First-principles data

[vdW-DF2] barium gold tin sulfide (BaAu2SnS4) [C222_1, orthorhombic], vanadium on the Sn site, on 1 of 4 sublattice sites: theoretical widest gap near the Fermi level = 0.265 eV, theoretical gap between filled and empty levels = 0.265 eV
[r2SCAN+D4] lanthanum gold sulfide (LaAuS2) [Pc, monoclinic], Se_S (next to 2 Au), on 1 of 16 sublattice sites: theoretical widest gap near the Fermi level = 1.989 eV, theoretical gap between filled and empty levels = 1.989 eV
[HSE06 hybrid DFT] Cd3In2GeO8 [Cm], neutral Li interstitial, 28-atom cell: theoretical widest gap near the Fermi level = 1.585 eV, theoretical gap between filled and empty levels = 0.000 eV
[PBEsol+D3(BJ)] ordered In0.5Ga0.25Al0.25P [Pm, monoclinic], V_Al⁰ (site 2 of 2), 32-atom host supercell (remark: doubtful: the cell, or its vacuum, may be too small for this result): theoretical widest gap near the Fermi level = 1.121 eV [measured: undoped In0.5Ga0.25Al0.25P (alloy, F-43m): band gap = 2.25 eV (disordered alloy, at direct-indirect crossover composition)]
[TASK] sodium scandium lead oxide (NaScPb2O6) [R3, rhombohedral]: theoretical widest gap near the Fermi level = 1.637 eV, theoretical gap between filled and empty levels = 1.637 eV
[GW (G₀W₀@r2SCAN)] Al4GaB3N8 [Cm, monoclinic]: theoretical widest gap near the Fermi level = 5.661 eV, theoretical gap between filled and empty levels = 5.661 eV
[HSE06 hybrid DFT] M'-yttrium tantalate [P2/c, monoclinic], Ca_Y, on 1 of 4 sublattice sites: theoretical widest gap near the Fermi level = 5.201 eV, theoretical gap between filled and empty levels = 0.000 eV, net spin moment of the cell = 1 μB, largest spin moment on one atom = 0.125 μB [measured: YTaO4 (P2/c): optical gap = 5.1 eV (at an unstated temperature, from absorption and luminescence, on a powder)]
[DD-RSH-CAM] tellurium tetraiodide (TeI4) [P-1, triclinic], Se_I (1-fold site), on 1 of 24 sublattice sites: theoretical widest gap near the Fermi level = 1.060 eV, largest spin moment on one atom = 0.434 μB